{"compound": "Ag2PS3", "space_group": "Imm2, no. 44", "method": "PBEsol", "incompressibility [GPa]": 64}
{"compound": "TlTeS", "space_group": "P1, no. 1", "system": "+2.25% biaxial strain in the (001) plane", "method": "PBEsol", "remark": "without LO-TO splitting", "highest optical phonon frequency at Γ [cm-1]": 316}
{"compound": "black P", "space_group": "Cmce, no. 64", "system": "-1.5% uniaxial strain along [100]", "lab value": "unstrained P (orthorhombic A17 black phosphorus, Cmce): highest zone-centre phonon = 467 cm⁻¹ (Raman)", "method": "rVV10", "remark": "without LO-TO splitting", "highest optical phonon frequency at Γ [cm-1]": 461}
{"compound": "Cu3Zr3SiGe2", "space_group": "P-62m, no. 189", "method": "optPBE-vdW", "volume [Å3/atom]": 16.4}
{"compound": "ZnCd3Te4", "space_group": "R3m, no. 160", "method": "PBEsol", "conduction-band effective mass [mₑ]": 0.06}
{"compound": "BaAsF", "space_group": "Cmcm, no. 63", "system": "-1% biaxial strain in the (001) plane", "method": "r²SCAN", "remark": "doubtful", "density of states N(E) averaged over approximately EF ± 0.2 eV [states/eV per atom]": 0.158}
{"compound": "NaRhSe2", "space_group": "P-3m1", "method": "r²SCAN", "conduction-band effective mass [mₑ]": 0.31}
{"compound": "Cu5Ag", "space_group": "P4/mmm, no. 123", "method": "PBEsol", "C33 [GPa]": 172.6, "C44 [GPa]": 82.59, "orientationally averaged unscreened plasma frequency [eV]": 8.484, "Drude plasma frequency for light polarized in the basal plane [eV]": 8.459, "Drude plasma frequency for light polarized along c [eV]": 8.532, "product of resistivity and electron mean free path, averaged over directions [10⁻¹⁶ Ω m²]": 7.425}